Computed values

We ran PBE+D3(BJ) on Na2LiF3 (#71) and found that its computed bandgap is 6.79 eV. When AgMo3 (P4/mmm) is calculated with GGA-PBEsol, the resistivity–mean free path product in the basal plane is 7.070 10⁻¹⁶ Ω m², the ρλ product along [001] is 14.40 10⁻¹⁶ Ω m², the Poisson's ratio (Hill) is 0.356, the vL (polycrystal) is 5.342 km s⁻¹, the transverse elastic wave velocity in the polycrystal is 2.526 km s⁻¹ and the Debye temperature derived from elastic moduli is 337.8 K. We ran GGA-PBEsol on body-centered cubic Ta (-0.5% isotropic strain within the (001) plane) and found that its atomic volume is 17.6 A^3/atom. In experiments on unstrained Ta (Im-3m), the volume is 18.01 Å³/atom (diffraction). We ran GGA-PBEsol on TaMo2 (I4/mmm) and found that its bulk modulus K is 259 GPa. We ran DFT-LDA on half-Heusler ZrCoSb and found that its atomic volume is 17.8 A^3/atom. We ran PET-OMAD-S (machine-learned potential) on LaAgSb2 (P4/nmm) (at 8 GPa) and found that its atomic volume is 23.0 A^3/atom. When antifluorite K2O is calculated with PET-MAD-S 1.6+D3(BJ) (machine-learned potential), the mean κ_lat (T = 300 K) is 4.539 W/mK and the mean phonon thermal conductivity κph at room temperature, excluding phonon-isotope scattering is 4.557 W/mK. We ran PBE0@PBE on cristobalite-type BAsO4 and found that its computed bandgap is 7.13 eV.